First-principles data

Within HSE06, Cs2AgBi intermetallic (space group Cmme) is found to have a calculated min. direct gap of 1.41 eV.

Within HSE06, Cd3TiO5 (space group P3m1) is found to have a calculated min. direct gap of 2.05 eV, a mass density of 6.80 g/cm³ and an E_compound − E_competing phases of 110 meV atom⁻¹.

Within HSE06, BaBiO2Cl (space group Cmcm) is found to have a calculated min. direct gap of 4.39 eV. When it is measured, the band gap is 3.71 eV (powder, UV-vis diffuse reflectance).

Tl2MnPdF6 (space group P4/mmm) was studied in r2SCAN+U, where its calculated min. direct gap equals 1.67 eV.

Within HSEsol, Au20Te3S7 (space group P2) is found to have a calculated min. direct gap of 1.09 eV, a mass density of 10.00 g/cm³ and an E_compound − E_competing phases of 86 meV atom⁻¹.

LiAlSi2O6 (space group Ibam) was studied in r²SCAN, where its calculated min. direct gap equals 6.04 eV.

K4NaAs2 (space group R-3m) was studied in HSE06, where its calculated min. direct gap equals 0.24 eV.

Within r2SCAN+U, zinc metavanadate (space group C2/m) (spin-unpolarized) is found to have a calculated min. direct gap of 3.18 eV.

vacancy-ordered double perovskite caesium zirconium chloride was studied in HSE06, where its calculated min. direct gap equals 4.97 eV. Measurements on Cs2ZrCl6 (Fm-3m) find an optical gap of 4.77 eV (nanostructure, UV-visible absorption onset).

LuInN2 (space group R-3m) was studied in HSE06, where its calculated min. direct gap equals 2.81 eV.

cotunnite-type barium dibromide was studied in PBE, where its calculated min. direct gap equals 4.42 eV.

Na2CuP (space group Cmcm) was studied in HSE06, where its calculated min. direct gap equals 1.49 eV.

Within HSE06, aurous chloride (space group Ibam) is found to have a calculated min. direct gap of 3.27 eV.

PtHf2O6 (space group Pnnm) was studied in r²SCAN, where its calculated min. direct gap equals 2.19 eV.

Within PBE0, Sc(ClO4)(SO4) (space group Fmm2) is found to have a calculated min. direct gap of 6.55 eV and a mass density of 2.50 g/cm³.

Within r2SCAN+U, Li3Fe(PO4)2 (space group C2/m) is found to have a calculated min. direct gap of 2.35 eV.

the lithium praseodymium titanium oxide LiPrTiO4 (space group P4/nmm) was studied in HSE06 (remark: 4f levels left out), where its calculated min. direct gap equals 4.16 eV.

Nb3Cl8 (space group P3m1) was studied in HSE06, where its calculated min. direct gap equals 1.34 eV.

NH4SnN2I3 (space group R3m) was studied in HSE06, where its calculated min. direct gap equals 2.53 eV.

the potassium platinum chloride K2PtCl5 (space group P4/mmm) was studied in HSEsol, where its calculated min. direct gap equals 0.89 eV, its calculated band gap including spin-orbit coupling equals 0.69 eV, its mass density equals 3.26 g/cm³ and its E_compound − E_competing phases equals 46 meV atom⁻¹.

NbO2I (space group Pnma) was studied in r²SCAN, where its calculated min. direct gap equals 1.63 eV.

Within HSE06, Mg4TiSi3O12 (space group P1) is found to have a calculated min. direct gap of 5.93 eV, a mass density of 3.32 g/cm³ and an E_compound − E_competing phases of 40 meV atom⁻¹.

Within r²SCAN, Ba2Sr2Fe4O9 (space group P4/mmm) is found to have a calculated min. direct gap of 0.89 eV.

Within r2SCAN+rVV10, RbTiTe2 (space group R3m) is found to have a calculated min. direct gap of 0.21 eV.